Simulation summary

Crystal & Symmetry & Case & Theory & Remark & Result & measured \\
\hline
Sr2ZrPbO6 & P4mm & on the lattice of Sr2ZrTiO6 & PBE & doubtful & m$_{h}$* (harmonic average over directions) 0.874 m₀ & - \\
NaCl-type CaSe & - & - & LDA & - & mean atomic volume 24.3 Å3/atom & - \\
PbSnSeTe & R3m & biaxially strained by -2.4% in the (0001) plane & PBEsol & - & mean atomic volume 29.0 Å3/atom & - \\
Zn3Ga2O6 & R3m & +1% biaxial strain in the (0001) plane & MACE-MPA-0 (machine-learned potential) & - & mean atomic volume 11.7 Å3/atom & - \\
SnGe3 & P-3m1 & -0.8% biaxial strain in the (0001) plane & LDA & - & computed bandgap energy 0.00 eV & - \\
KLuS$_{2}$ & R$\bar{3}$m & - & PBE & - & total (electronic + ionic) dielectric constant 12.4 & - \\
SnGePCl & - & 2D form, +2.25% equibiaxial in-plane strain & PBEsol & - & IP 5.59 eV & - \\
LiMgGa$_{2}$ & P2/m & - & MACE-MPA-0 (machine-learned potential) & - & incompressibility 39 GPa & - \\
HfTiC2 & C2/m & - & r²SCAN & - & computed bandgap energy 0.00 eV & - \\
NaNbO3 & R3m & +1.6% biaxial strain in the (0001) plane & PBEsol & - & mean atomic volume 12.6 Å3/atom & unstrained NaNbO3 (Pbcm): volume 11.88 Å³/atom (diffraction) \\
alpha-quartz SiO$_{2}$ & - & +2% biaxial strain in (0001), no Poisson relaxation & HSE06@PBE & - & computed bandgap energy 7.56 eV & unstrained SiO2 (quartz, P3121): band gap 9.0 eV (approximate) \\
Zr$_{2}$VCo$_{3}$Si$_{3}$ & Amm2 & cell parameters taken from Zr$_{2}$VRu$_{3}$Si$_{3}$ & PBE & - & mean nearest-neighbour distance 2.525 Å; Co-site bond length averaged over the 12 nearest neighbours 2.774 Å & - \\
ZrS$_{2}$ & P2$_{1}$/c & biaxially strained by +1.2% in the (001) plane & PBEsol & - & mean atomic volume 20.1 Å3/atom & - \\
SiSe$_{2}$ & P6$_{2}$22 & - & PBE+D3(BJ) & - & computed E$_{g}$^dir 0.734 eV & - \\
WAsBr & P$\bar{6}$m2 & - & rev-vdW-DF2 & - & mean atomic volume 19.8 Å3/atom & - \\
MnSe & P6$_{3}$/mmc & - & LDA & not the ground state & calculated density 7.219 g/cc; mean nearest-neighbour distance 2.490 Å; unit-cell parameter a 3.591 Å; cell parameter along the c axis 5.517 Å; Se-site bond length averaged over the 6 nearest neighbours 2.490 Å & MnSe (Fm-3m): density 5.45 g/cm³ \\
Sr$_{2}$HfSnO$_{6}$ & I4/m & [110] axis strained uniaxially by -1% & LDA & - & mean atomic volume 12.9 Å3/atom & - \\
CsCl-type CsAu & - & [110] axis strained uniaxially by +2% & PBE & - & strain energy 0.766 meV/atom; tension-positive uniaxial stress 0.289 GPa & - \\
WMo & Cmmm & - & SCAN & - & mean atomic volume 15.6 Å3/atom & - \\
In$_{2}$AlSbAs$_{2}$ & P3m1 & - & PET-OMAD-S (machine-learned potential) & - & G$_{Hill}$ 23.55 GPa; Young's modulus E in the Hill approximation 61.25 GPa; elastic stiffness c11 82.68 GPa; elastic stiffness c12 34.81 GPa; elastic stiffness c13 30.96 GPa; elastic stiffness c33 102.8 GPa & - \\
AuCu$_{5}$Sn$_{6}$ & P$\bar{3}$m1 & - & PET-OMAD-S (machine-learned potential) & - & mean atomic volume 18.9 Å3/atom & - \\
MoS$_{3}$ & - & 2D form & r²SCAN+rVV10 & - & electron affinity (EA) 5.46 eV & - \\
KMnH$_{3}$ & Pm$\bar{3}$m & alternating spin-up and spin-down (001) planes & PBEsol & - & mean atomic volume 11.5 Å3/atom & - \\
L12 Ni$_{3}$Ge & - & - & MS2 & - & mean atomic volume 10.9 Å3/atom & - \\